DFT results

| compound | space group | method | magnetic moment [μB/atom] | measured |
|---|---|---|---|---|
| orthorhombic Na6Li3As | Pmmn, orthorhombic | DFT-PBE | 0.0 | - |
| hexagonal CsNb3S6 | P-62m, hexagonal | r2SCAN+rVV10 | 0.1 | - |
| rhombohedral AgPtCl6 | R-3, rhombohedral | r2SCAN+rVV10 | 0.1 | - |
| NaIn3S4 | I422 | r2SCAN+rVV10 | 0.0 | - |
| hexagonal CeCuSn | P63mc, hexagonal | DFT-r2SCAN | 0.0 | saturation moment per atom = 0.3333 μB (in a saturating field, 5 K, VSM magnetisation at 80 kOe) |
| HfSCl | Pmmn | r2SCAN+rVV10 | 0.0 | - |
| Na3CuFe2O6 | C2 | DFT-r2SCAN | 0.0 | - |
| tetragonal IrSiO4 | P-421m, tetragonal | DFT-PBE | 0.0 | - |